* Zr₅MoRh₄ (P4/mmm): PET-OMAD-S (machine-learned potential) elastic modulus C44 42.47 GPa, ν_VRH 0.382, polycrystalline longitudinal sound velocity 4.834 km/s, polycrystalline shear wave velocity 2.114 km/s, θD from elastic constants 274.4 K
* GaN: r²SCAN elastic modulus C44 95.84 GPa, ν_VRH 0.255, polycrystalline longitudinal sound velocity 7.567 km/s, polycrystalline shear wave velocity 4.338 km/s, θD from elastic constants 636.8 K; vs measured: C44 = 101 GPa (wurtzite), Poisson's ratio = 0.18 (single crystal, 298 K), longitudinal speed of sound = 8 km/s (wurtzite), transverse speed of sound = 4.444 km/s (single crystal, average of measured single-crystal elastic constants), Debye temperature = 600 K (wurtzite)
* TiIrO4 (I41md): MACE-MPA-0 (machine-learned potential) elastic modulus C44 76.84 GPa, frequency of the highest optical mode at Γ in the computed cell 734.8 cm^-1, ν_VRH 0.363, polycrystalline longitudinal sound velocity 6.287 km/s, polycrystalline shear wave velocity 2.912 km/s, θD from elastic constants 439.2 K
* Hf₂Zr₃N₄ (P3̄m1): SevenNet-l3i5 (machine-learned potential) (remark: doubtful: the cell is unstable against strain in DFT) elastic modulus C44 91.97 GPa, ν_VRH 0.306, polycrystalline longitudinal sound velocity 6.059 km/s, polycrystalline shear wave velocity 3.201 km/s, θD from elastic constants 448.8 K
* CuGaSn₂O₆ (R3): MACE-MPA-0 (machine-learned potential) elastic modulus C44 37.69 GPa, ν_VRH 0.348, polycrystalline longitudinal sound velocity 5.746 km/s, polycrystalline shear wave velocity 2.774 km/s, θD from elastic constants 408.2 K
* ordered Zn₀.₅Cd₀.₂₅Hg₀.₂₅Te (I4̄2m): SevenNet-0+D3(BJ) (machine-learned potential) elastic modulus C44 16.15 GPa, frequency of the highest optical mode at Γ in the computed cell 168.0 cm^-1, ν_VRH 0.388, polycrystalline longitudinal sound velocity 3.088 km/s, polycrystalline shear wave velocity 1.321 km/s, θD from elastic constants 141.0 K
* K2TeBr4 (I4/mmm): HSE elastic modulus C44 2.80 GPa, ν_VRH 0.285, polycrystalline longitudinal sound velocity 2.181 km/s, polycrystalline shear wave velocity 1.195 km/s, θD from elastic constants 118.3 K
* Zr3Ti3FeSe2 (P31m): PET-OMat-S (machine-learned potential) elastic modulus C44 64.87 GPa, frequency of the highest optical mode at Γ in the computed cell 313.0 cm^-1, ν_VRH 0.287, polycrystalline longitudinal sound velocity 5.483 km/s, polycrystalline shear wave velocity 2.996 km/s, θD from elastic constants 382.5 K
* Co₅Ag₃ (P3m1): PET-OMat-S (machine-learned potential) elastic modulus C44 31.38 GPa, ν_VRH 0.349
* Ru2Co7Cu7 (P3m1): MACE-MPA-0 (machine-learned potential) elastic modulus C44 56.78 GPa, ν_VRH 0.310
* Cs₂NaTiCl₆ (Fm3̄m): GGA-PBEsol elastic modulus C44 11.00 GPa, highest spin magnetic moment among all atomic sites 0.836 μB, ν_VRH 0.265, polycrystalline longitudinal sound velocity 3.460 km/s, polycrystalline shear wave velocity 1.958 km/s, θD from elastic constants 215.3 K
* SrPdZnGe₂ (I4̄m2): MACE-MPA-0 (machine-learned potential) elastic modulus C44 9.57 GPa, ν_VRH 0.378, polycrystalline longitudinal sound velocity 3.673 km/s, polycrystalline shear wave velocity 1.629 km/s, θD from elastic constants 200.9 K
* SrPtTeO6 (P312): MACE-MPA-0 (machine-learned potential) elastic modulus C44 31.95 GPa, ν_VRH 0.309, polycrystalline longitudinal sound velocity 4.851 km/s, polycrystalline shear wave velocity 2.549 km/s, θD from elastic constants 345.4 K
* BeCu₂SiTe₄ (I4̄2m): PET-OMAD-S (machine-learned potential) elastic modulus C44 40.88 GPa, ν_VRH 0.289
* Mg12Sc (I4/mmm): SevenNet-0 (machine-learned potential) elastic modulus C44 13.18 GPa, ν_VRH 0.347
* SiSbTe₃ (R3̄): SevenNet-l3i5+D3(BJ) (machine-learned potential) elastic modulus C44 18.02 GPa, ν_VRH 0.279
* PdAu4Ag4 (I4/mmm): EAM (force field) elastic modulus C44 52.27 GPa, ν_VRH 0.384, polycrystalline longitudinal sound velocity 3.548 km/s, polycrystalline shear wave velocity 1.538 km/s, θD from elastic constants 202.9 K
* ordered Mg₀.₂₅Hg₀.₂₅Zn₀.₅Se (I4̄2m): PET-OMat-S+D3(BJ) (machine-learned potential) elastic modulus C44 26.93 GPa, ν_VRH 0.340, polycrystalline longitudinal sound velocity 3.805 km/s, polycrystalline shear wave velocity 1.872 km/s, θD from elastic constants 214.0 K
* TaW3N4 (P-6m2): PET-OMat-S (machine-learned potential) elastic modulus C44 97.71 GPa, ν_VRH 0.324, polycrystalline longitudinal sound velocity 5.862 km/s, polycrystalline shear wave velocity 2.989 km/s, θD from elastic constants 454.9 K
* MnFe₆Ga (P6̄m2): PET-OMat-S (machine-learned potential) elastic modulus C44 72.53 GPa, ν_VRH 0.281, polycrystalline longitudinal sound velocity 5.546 km/s, polycrystalline shear wave velocity 3.062 km/s, θD from elastic constants 450.4 K
* Mn₃N₂ (R3̄c): PET-OMat-S (machine-learned potential) elastic modulus C44 110.0 GPa, ν_VRH 0.248, polycrystalline longitudinal sound velocity 6.351 km/s, polycrystalline shear wave velocity 3.677 km/s, θD from elastic constants 579.6 K
* CoPt2Rh12 (I4/m): PET-OMat-S (machine-learned potential) elastic modulus C44 160.8 GPa, frequency of the highest optical mode at Γ in the computed cell 221.3 cm^-1, mixing enthalpy with respect to I4/m PtRh₄ and I4/m CoRh₄ -0.183 meV per atom, ν_VRH 0.264, polycrystalline longitudinal sound velocity 5.559 km/s, polycrystalline shear wave velocity 3.151 km/s
* Sc₂InN₃ (I4/mmm): r²SCAN elastic modulus C44 150.0 GPa, ν_VRH 0.224, polycrystalline longitudinal sound velocity 8.165 km/s, polycrystalline shear wave velocity 4.872 km/s, θD from elastic constants 704.7 K
* Y₂IrSi₂ (P4/mbm): SevenNet-0 (machine-learned potential) (remark: doubtful: the cell is unstable against strain in DFT) elastic modulus C44 59.03 GPa, ν_VRH 0.362
* Ba₂NiF₆ (P3̄m1): GGA-PBEsol elastic modulus C44 34.61 GPa, highest spin magnetic moment among all atomic sites 1.658 μB, ν_VRH 0.310, polycrystalline longitudinal sound velocity 4.615 km/s, polycrystalline shear wave velocity 2.420 km/s, θD from elastic constants 334.4 K; vs measured: Ba2NiF6 (tetragonal, I4/mmm): ordered moment = 1.9 μB (for Ni, 4.2 K)
* Ta₄PtNi (P4/mcc): EAM (force field) elastic modulus C44 59.90 GPa, ν_VRH 0.368, polycrystalline longitudinal sound velocity 3.773 km/s, polycrystalline shear wave velocity 1.724 km/s, θD from elastic constants 227.0 K
* Cs₃K₂AgSb₂ (R3̄m): SevenNet-l3i5 (machine-learned potential) elastic modulus C44 4.58 GPa, ν_VRH 0.262, polycrystalline longitudinal sound velocity 2.063 km/s, polycrystalline shear wave velocity 1.172 km/s, θD from elastic constants 110.2 K
* TiNi₂ (P6₃/mmc): MEAM (force field) elastic modulus C44 58.15 GPa, ν_VRH 0.307, polycrystalline longitudinal sound velocity 5.925 km/s, polycrystalline shear wave velocity 3.125 km/s, θD from elastic constants 445.1 K
* KBiSe2 (R3m): MACE-MPA-0 (machine-learned potential) elastic modulus C44 13.99 GPa, ν_VRH 0.284, polycrystalline longitudinal sound velocity 3.127 km/s, polycrystalline shear wave velocity 1.717 km/s, θD from elastic constants 180.2 K
* MgTi₂Pt₂ (P4/mbm): MACE-MPA-0 (machine-learned potential) elastic modulus C44 53.29 GPa, ν_VRH 0.375, polycrystalline longitudinal sound velocity 4.413 km/s, polycrystalline shear wave velocity 1.974 km/s, θD from elastic constants 256.9 K
* Ta₂WCo₉ (P3̄m1): EAM (force field) elastic modulus C44 53.44 GPa, ν_VRH 0.370, polycrystalline longitudinal sound velocity 4.956 km/s, polycrystalline shear wave velocity 2.254 km/s, θD from elastic constants 327.7 K
* Y₂ScGa₆ (P6/mmm): MACE-MPA-0 (machine-learned potential) (remark: doubtful: the cell is unstable against strain in DFT) elastic modulus C44 56.98 GPa, ν_VRH 0.247, polycrystalline longitudinal sound velocity 4.561 km/s, polycrystalline shear wave velocity 2.643 km/s, θD from elastic constants 320.5 K